compound; symmetry; functional; remark; result; observed
trigonal Rb3Ag2FeCl9; P-3m1; r²SCAN+U+rVV10; -; "mean Bader charge (Rb) 0.89 e; mean Bader charge (Ag) 0.77 e; mean Bader charge (Fe) 1.64 e; mean Bader charge (Cl) -0.65 e"; -
orthorhombic Sc4Bi3Te; Cmmm; r²SCAN+rVV10; -; states at Fermi level with spin-orbit coupling 0.34 per eV per atom; -
hexagonal YCu2In3; P6/mmm; r2SCAN; -; formation energy -0.2 eV per atom; -
tetragonal Zr5AlPb2; I4/mcm; r2SCAN; metallic, and in good metals electrons carry most of the heat; "bulk over shear modulus 1.92; longitudinal sound speed 4.66 km/s; transverse sound speed 2.58 km/s; mean sound speed 2.87 km/s; Debye temperature 304 K; minimum lattice thermal conductivity 0.69 W/(m K)"; -
orthorhombic Li4Ba3Bi4; Immm; r²SCAN+rVV10; -; volume 30 Å³ per atom; -
tetragonal CsPb(BF4)Cl2; P-4m2; r2SCAN; -; "electron mass (in the ab plane) 0.87 m_e; electron mass (along c) 1.8 m_e"; -
triclinic TlMn3S5; P-1; r2SCAN; -; "nearest neighbours (Mn–S) 2.32 Å; nearest neighbours (Tl–S) 3.10 Å"; -
Ti6Co2Ni; Fmmm; r2SCAN; -; "magnetisation 0.14 T; spin polarisation at Fermi level 21 %"; -
monoclinic La2NiSi; P2_1/m; r2SCAN; -; computed band gap 0.0 eV; -
orthorhombic Ba3Ag9Zn2; Immm; r2SCAN; -; "field gradient Vzz (Zn) 5.80 ×10²¹ V/m²; field gradient's asymmetry (Zn) 0.27; quadrupole coupling size (Zn) 17.1 MHz; highest NQR line (Zn) 5.06 MHz"; -
monoclinic Y6Rh2AuTe3; C2/m; r²SCAN+rVV10; -; elastic constant (C46) 16.7 GPa; -
orthorhombic RbB3O5; P2_12_12_1; r2SCAN; -; volume 13 Å³ per atom; volume = 12.39 Å³/atom (diffraction)